{"compound": "C₃H₃FN₂O₃", "space_group": "No. 11", "method": "rVV10", "remark": "without LO-TO splitting", "maximum zone-center phonon frequency (no LO-TO splitting) [1/cm]": 3121}
{"compound": "B₄P₃As", "space_group": "No. 38", "method": "r²SCAN", "crystal density [g/cm3]": 3.610, "average nearest-neighbour interatomic distance [Å]": 1.970, "cell parameter a [Å]": 3.249, "lattice parameter b [Å]": 6.500, "lattice parameter c [Å]": 9.194, "average As-site bond length (4 nearest neighbors) [Å]": 2.035}
{"compound": "La2HfSn2", "space_group": "Immm", "method": "OFR2", "remark": "doubtful: it includes the strain energy of another functional's geometry", "formation energy per atom [eV atom⁻¹]": -0.6}
{"compound": "TiNbV₂N₄", "space_group": "No. 123", "system": "(110)-plane biaxial strain: +2%", "method": "PBEsol", "V/N [Å^3/atom]": 10}
{"compound": "bismuth oxide (Bi₂O₃)", "space_group": "No. 160", "lab value": "Bi2O3 (P-421c): volume 16.88 Å³/atom (diffraction)", "method": "HSE06+D3", "V/N [Å^3/atom]": 19}
{"compound": "Sn4SiGe3", "space_group": "Pmm2", "method": "PBEsol", "D(E) averaged from about 0.2 eV below to about 0.2 eV above EF [states/eV per atom]": 0.122}
{"compound": "Ba₄Sr₃MgGe₄", "space_group": "No. 6", "system": "(001) biaxial strain, ε∥ = +2.25%, ε⊥ = 0", "method": "HSE06", "calculated smallest valence-to-conduction band gap at the same k-point [eV]": 0.541, "mean in-plane normal stress in the tension-positive convention [GPa]": 1.400}
{"compound": "WTa5Ti2", "space_group": "P-4m2", "method": "HSE06", "V/N [Å^3/atom]": 18}